Computed values

We ran rVV10 on ZrTi2Se6 (P-3m1) (-3.6% uniaxial strain along [1-100]) and found that its theoretical Eg is 0.00 eV.

When Cr3N2 (R-3m, no. 166) (with the lattice vectors of Mo3N2) is calculated with DFT-r2SCAN, the theoretical Eg is 0.00 eV.

We ran DFT-HSE06 on Sr2OIBr (Ima2, no. 46) (under biaxial strain of +0.75% in the (100) plane) and found that its theoretical Eg is 4.65 eV.

When Y2C3N6 (C2/m, no. 12) (under biaxial strain of -4.5% in the (001) plane) is calculated with HISS, the theoretical Eg is 3.90 eV.

When Mg2SeTe (P4/mmm) (+3.38% shear strain between [100] and [001]) is calculated with DD-PBE0, the theoretical Eg is 1.24 eV.

We ran DFT-HSE06 on MnRh (Pmma, no. 51) (remark: not the ground state; doubtful) and found that its theoretical Eg is 0.00 eV.

When Y2LuAlS6 (R3, no. 146) is calculated with DFT-HSE06, the theoretical Eg is 3.18 eV.

When TiIrBi (F-43m, no. 216) is calculated with DFT-HSE06, the theoretical Eg is 1.45 eV.

When perovskite bismuth indate (Pna2_1, no. 33) (under biaxial strain of +1.5% in the (010) plane) is calculated with r2SCAN0, the theoretical Eg is 5.26 eV.

In experiments on KMgBi (P4/nmm), the band gap is 0.02 eV (single crystal, 5.2 K, scanning tunnelling spectroscopy). When KMgBi (P4/nmm, no. 129) is calculated with PBEsol0, the theoretical Eg is 1.58 eV.

We ran r2SCAN+D3(BJ) on Sc4SeS3Cl4 (Fmm2, no. 42) and found that its theoretical Eg is 2.13 eV.

When InHfZn (I4mm, no. 107) is calculated with DFT-PBEsol, the theoretical Eg is 0.00 eV.